DFT results

formula	space group	case	theory	B0 [GPa]	experiment
cristobalite-type BPO4	I-4, No. 82	-	PBE	58	bulk modulus 56 GPa (powder, high-pressure X-ray diffraction)
Ge	-	-	LDA	68	bulk modulus 77.2 GPa (diamond, 298 K)
ordered ZnSe0.4Te0.6	I-4m2, No. 119	-	Stillinger-Weber (force field)	70	-
Y2Sc3In2N7	Imm2, No. 44	-	PET-MAD-S 1.6+D3(BJ) (machine-learned potential)	183	-
PbSiGe2	P-4m2	-	PET-OMat-S (machine-learned potential)	48	-
LiPtCdGa	F-43m, No. 216	-	PBEsol	111	-
ordered In0.5Ga0.25Al0.25Sb	P-4m2, No. 115	-	SevenNet-l3i5 (machine-learned potential)	36	-
Cd6SSe4Te	P3m1, No. 156	-	Stillinger-Weber (force field)	52	-
rock-salt TiC	-	-	GFN1-xTB (tight binding)	273	bulk modulus 242 GPa (cubic, polycrystal, 293 K)
ordered Mg0.5Hg0.5S	P-4m2, No. 115	-	PBEsol	59	-
B2 MgY	Pm-3m	started as Pmma	MEAM (force field)	45	bulk modulus 42 GPa (Voigt average from measured stiffnesses)
rutile-type ZrO2	-	-	RPBE	183	ZrO2 (P21/c): bulk modulus 159 GPa (powder, 298 K, synchrotron X-ray diffraction under hydrostatic pressure)
FeGa2Se4	I-42m	-	PET-OMat-S (machine-learned potential)	37	-
ordered GaTe0.5Se0.5	R3m, No. 160	-	PET-OMat-S+D3(BJ) (machine-learned potential)	28	-
SnPbSi6	R3m, No. 160	-	PBE	65	-
Sn2Bi2Te5	Cm, No. 8	-	PET-MAD-S 1.6 (machine-learned potential)	29	-